Rb2ScAgBr6 (Fm-3m, No. 225) by rSCAN → direction-averaged hole mass m_h (harmonic mean) 0.710 m0
W2SSeTe2 (P3m1, No. 156), at 1 gigapascals by r2SCAN+rVV10 → cell volume per atom 21.8 Å^3/atom
CdTe by GGA-PBEsol → cell volume per atom 34.4 Å^3/atom [experimental value: volume 34.01 Å³/atom (diffraction)]
Fe2Co4GePb (P4/mmm, No. 123) by PET-OMat-S (machine-learned potential) (remark: without LO-TO splitting) → highest-frequency Γ mode without LO–TO splitting 264 cm⁻¹
BaAu4Bi2 (R-3m, No. 166), biaxially strained by -2% in the (0001) plane by PET-MAD-S 1.6 (machine-learned potential) (remark: doubtful: it relaxed to a cell whose proportions differ from the given one's by over 8%) → cell volume per atom 25.7 Å^3/atom
Be2BiI (P3m1, No. 156) by PET-OMat-S+D3(BJ) (machine-learned potential) → cell volume per atom 25.2 Å^3/atom
Hf2ZrS6 (C2/m, No. 12), biaxially strained by +0.5% in the (001) plane by PET-OMAD-S+D3(BJ) (machine-learned potential) → strain energy per atom 0.445 meV/atom, average of the two in-plane principal stresses (tension taken as positive) 0.736 GPa
Cu6AuSn (P4/mmm, No. 123) by GGA-PBE → mass density 10.21 g cm⁻³, mean nearest-neighbour distance 2.697 Å, a-axis lattice constant 3.867 Å, c 7.580 Å, avg. NN distance at the Au site (12 neighbors) 2.702 Å
ordered Hf0.25Ti0.75O2 (I-42m, No. 121) by GLLB-SC → calculated smallest direct gap 4.620 eV
Sr2OCl2 (Cmmm), at 6 GPa by GGA-PBEsol → CBM effective mass 0.58 m0
PdCo7 (Fmmm, No. 69) by rev-vdW-DF2 (remark: doubtful: it includes the strain energy of another functional's geometry) → E_form 0.06 eV/atom
ScCu2InO4 (C2/m, No. 12), [001] axis strained uniaxially by +2% by GGA-PBEsol → cell volume per atom 13.3 Å^3/atom
monoclinic InSe (C2/m) by DFT-LDA → calculated VBM–CBM gap 0.42 eV [experimental value: InSe (ε and β): band gap 1.25 eV (298 K, direct, approximate)]
TlRbH2 (P4/mmm, No. 123) by GGA-PBEsol → mass density 6.226 g cm⁻³, mean nearest-neighbour distance 2.921 Å, a-axis lattice constant 3.371 Å, c 6.849 Å, avg. NN distance at the Tl site (8 neighbors) 2.907 Å
PdAuPb4 (I422, No. 97), biaxially strained by -2.4% in the (001) plane by r²SCAN → calculated VBM–CBM gap 0.00 eV
TiS2 (P-3m1, No. 164), biaxially strained by +3% in the (0001) plane by GFN1-xTB (tight binding) (remark: doubtful: it relaxed to a cell whose proportions differ from the given one's by over 8%) → cell volume per atom 18.0 Å^3/atom [experimental value: unstrained TiS2 (P-3m1): volume 19.14 Å³/atom (diffraction)]
SnSSe (C2/m, No. 12) by PBEsol+D3(BJ) → calculated smallest direct gap 0.938 eV
V3Nb3CN5 (Cm, No. 8) by GGA-PBE → D(E) averaged from about 0.4 eV below to about 0.4 eV above E_F 0.428 states/eV per atom
Ga5AlN4P2 (Cm), +1% biaxial strain in the (001) plane by PBEsol+D3(BJ) → calculated VBM–CBM gap 0.00 eV
MgCN2 (R-3m, No. 166) by r²SCAN (remark: without LO-TO splitting) → highest-frequency Γ mode without LO–TO splitting 2176 cm⁻¹
ZnMn3Te4 (P-3m1, No. 164) by GGA-PBEsol → total magnetic moment per atom 1.36 μB/atom
β-Sn3N4 (P63/m, No. 176) by GGA-PBE (remark: doubtful) → elastic stiffness coefficient c44 33.38 GPa, ν_H 0.355, Vickers hardness predicted by an empirical model 5.201 GPa, v_L (polycrystal) 5.187 km/s, transverse sound velocity v_t of the polycrystalline aggregate 2.458 km/s, Θ_D (elastic) 319.3 K [experimental value: Sn3N4 (γ, spinel, Fd-3m): Vickers hardness 11 GPa]
Mn3CoNi8 (Pmmm) by PET-OMat-S (machine-learned potential) → E_form -0.10 eV/atom
ordered Hf0.5Ti0.5Cl4 (P2, No. 3) by PET-OMat-S+D3(BJ) (machine-learned potential) → cell volume per atom 26.2 Å^3/atom